First-principles data

formula  space group  case  theory  remark  result  measured
monoclinic C3IN  #11  at 6 gigapascals  HSE06+D3  -  cell length a 4.984 Å; unit cell dimension b 5.715 Å; c-axis lattice parameter 5.795 Å; crystallographic density Dx 3.624 g/cm³; mean distance to the closest neighbouring atom 1.339 Å; smallest first-neighbour distance of carbon 1.158 Å  -
β-tungsten monoboride  #63  [010] axis strained uniaxially by +1.2%  r²SCAN  -  longest center-to-vertex distance in the B coordination polyhedron 1.857 Å; ⟨ε⊥⟩ -0.403 %  -
AgRh4Ti5  P4/mmm  -  PET-OMat-S (machine-learned potential)  -  polycrystalline shear modulus in the Voigt-Reuss-Hill approximation 49.04 GPa; Hill-averaged Young's modulus 133.1 GPa; C11 230.6 GPa; C12 106.4 GPa; C13 132.2 GPa; C33 199.0 GPa  -
tetragonal SnSi7  #115  biaxially strained by +2.4% in the (001) plane  rSCAN  -  energy relative to the unstrained structure 12.11 meV per atom; mean in-plane stress (negative in compression) 3.653 GPa  -
full-Heusler Sr2AuBi  -  fixed Sr2AuSb cell  LDA  -  calculated E_gap 0.31 eV  -
WSb2  I4/mcm  -  r²SCAN  -  cell length a 6.612 Å; c-axis lattice parameter 5.752 Å; crystallographic density Dx 11.29 g/cm³; mean distance to the closest neighbouring atom 2.881 Å; average nearest-neighbor distance around W (CN = 10) 2.882 Å  -
InAlS2  P-1  -  r²SCAN  doubtful  direction-averaged optical dielectric constant 7.951; long-wavelength index of refraction (isotropic average) 2.820  -
tetragonal AlP (aluminum phosphide)  #107  -  GGA-PBEsol  -  atomic volume 17.3 Å³/atom  -
hexagonal KAlSi  #187  -  HSE  -  calculated E_gap 0.61 eV  -
monoclinic ThSe2Cl2  #12  -  r2SCAN+D3(BJ)  -  smallest first-neighbour distance of chlorine 2.782 Å; longest center-to-vertex distance in the Cl coordination polyhedron 2.825 Å  -
rhombohedral PtTe  #160  -  TM  -  atomic volume 22.0 Å³/atom  PtTe (P63/mmc): volume = 19.93 Å³/atom (diffraction)
trigonal TiZrTaSe6  #156  biaxially strained by -0.75% in the (0001) plane  r2SCAN+rVV10  -  calculated E_gap 0.00 eV  -
rhombohedral Ti2AgAl3  #166  -  SevenNet-0 (machine-learned potential)  without LO-TO splitting  top zone-centre optical mode 529 cm^-1  -
trigonal Cs2KAt3  #164  -  TM  -  hole effective mass (harmonic mean over directions) 0.985 m₀  -
tetragonal Y6Cd2AlIn3  #107  -  HISS  -  atomic volume 25.9 Å³/atom  -
BaSr3Pd  Pm-3m  -  AM05  without LO-TO splitting  top zone-centre optical mode 146 cm^-1  -
orthorhombic Ti5Ru  #65  [100] axis strained uniaxially by +2%  TM  -  calculated E_gap 0.00 eV  -
monoclinic Y2Se3 (yttrium(III) selenide)  #15  -  LDA  -  electron effective mass m* 0.30 m₀  -
trigonal TaVCSi  #164  -  rMS-RPBEl  -  density of states within about 0.2 eV of the Fermi energy 0.427 states/eV per atom  -
MgNiCuSn  F-43m  -  rev-vdW-DF2  -  calculated E_gap 0.00 eV  -
BaBeSbH  P3m1  -  r2SCAN0  -  calculated E_gap 2.70 eV  -
rhombohedral AgTaCl6  #148  biaxially strained by -0.75% in the (0001) plane  PET-OMAD-S+D3(BJ) (machine-learned potential)  -  energy relative to the unstrained structure 0.408 meV per atom; mean in-plane stress (negative in compression) -0.396 GPa  -
PtCu3  Pm-3m  -  GGA-PBEsol  -  atomic volume 12.3 Å³/atom  -
tetragonal AlBN2  #115  ε = -4.5% along [100], all other strain components zero  r²SCAN  -  energy relative to the unstrained structure 34.48 meV per atom; applied uniaxial stress (σ > 0 for tension) -31.58 GPa  -
rhombohedral Ag3TiF7  #160  -  rev-vdW-DF2  -  electron effective mass m* 0.66 m₀  -
trigonal Hf2C  #164  -  AM05  -  density of states within about 0.2 eV of the Fermi energy 0.647 states/eV per atom; ⟨vF⟩ 3.302 10⁵ m/s  -
monoclinic W2Se3Te  #8  -  SevenNet-0+D3(BJ) (machine-learned potential)  -  maximum phonon frequency at Γ (simulation cell) 273.9 cm^-1  -
tetragonal CsNbO3 (cesium niobate)  #99  -  r²SCAN  without LO-TO splitting  top zone-centre optical mode 863 cm^-1  -
orthorhombic Ca2Mg2AsS2Cl  #44  -  HSE  without LO-TO splitting  top zone-centre optical mode 312 cm^-1  -
orthorhombic CaMgO2 (calcium magnesium oxide)  #59  -  GGA-PBEsol  -  direction-averaged optical dielectric constant 3.639; long-wavelength index of refraction (isotropic average) 1.908  -
Al2S2Te  I41md  -  GGA-PBEsol  -  θD^el 278.6 K  -
Sc4HfAg  P4/mmm  -  GGA-PBEsol  -  incompressibility 70 GPa  -